Ti2MnFePt2Ga2 (space group P-4m2, tetragonal), silver incorporated on the platinum sublattice (Ag_Pt) (site 2 of 2), substitution level 1/8; r²SCAN (remark: doubtful); cell parameter a 4.317 Å; lattice parameter c 6.256 Å; average nearest-neighbor distance at the 8-coordinate dopant site 2.668 Å; change in average atomic volume 0.484 %
PtTe (space group R-3m, rhombohedral); r2SCAN+D3(BJ); cell parameter a 3.959 Å; lattice parameter c 20.16 Å; ρ 11.75 g/cm³; mean nearest-neighbor separation 2.597 Å; average distance between Te and its 3 nearest neighbours 2.597 Å; vs measured: a = 3.963, c = 19.98 Å (diffraction)
RuZnSn4 (space group I4/mcm, tetragonal), manganese incorporated on the ruthenium sublattice (Mn_Ru), substitution level 1/4; r²SCAN; cell parameter a 6.762 Å; lattice parameter c 10.91 Å; average nearest-neighbor distance at the 10-coordinate dopant site 2.779 Å; change in average atomic volume -0.746 %
KAgHfF6 (space group P312, trigonal); r²SCAN; cell parameter a 6.035 Å; lattice parameter c 5.131 Å
Hf2CN (space group I41/amd, tetragonal); r²SCAN; cell parameter a 4.577 Å; lattice parameter c 9.203 Å; ρ 13.20 g/cm³; mean nearest-neighbor separation 2.275 Å; separation of the closest pair of atoms 2.271 Å
Pb6SSe2Te3 (space group P3m1, trigonal); r²SCAN; cell parameter a 4.470 Å; lattice parameter c 21.88 Å
Cs2RhF6 (space group P-3m1); r²SCAN; cell parameter a 6.196 Å; lattice parameter c 4.975 Å; ρ 4.846 g/cm³; mean nearest-neighbor separation 2.195 Å; average distance between Cs and its 12 nearest neighbours 3.151 Å; vs measured: a = 6.19, c = 5 Å (trigonal)
CdHg3STe3 (space group Amm2, orthorhombic); r²SCAN; cell parameter a 4.524 Å; lattice parameter b 9.072 Å; lattice parameter c 12.82 Å
BaZrN2 (space group P4/nmm); HSE06; cell parameter a 4.150 Å; lattice parameter c 8.405 Å; ρ 5.887 g/cm³; mean nearest-neighbor separation 2.230 Å; separation of the closest pair of atoms 1.985 Å; vs measured: a = 4.161, c = 8.392 Å (powder, diffraction)
Ag2In, (001)-oriented slab, ~12 Å slab cut parallel to the {0001} planes of the hexagonal parent structure; PBEsol; cell parameter a 5.177 Å; lattice parameter b 8.851 Å; mean nearest-neighbor separation 2.908 Å; z_max − z_min of the atomic positions 10.00 Å
monoclinic Gd2O3 (space group C2/m); PBEsol; cell parameter a 13.99 Å; lattice parameter b 3.541 Å; lattice parameter c 8.689 Å; conventional-cell β 100.1 °; vs measured: a = 14.07, b = 3.57, c = 8.75 Å (monoclinic, powder XRD, on the paper's own axes)
Ga2Al2NP3 (space group P3m1, trigonal); PBEsol; cell parameter a 3.669 Å; lattice parameter c 12.13 Å; ρ 3.527 g/cm³; mean nearest-neighbor separation 2.195 Å; separation of the closest pair of atoms 1.963 Å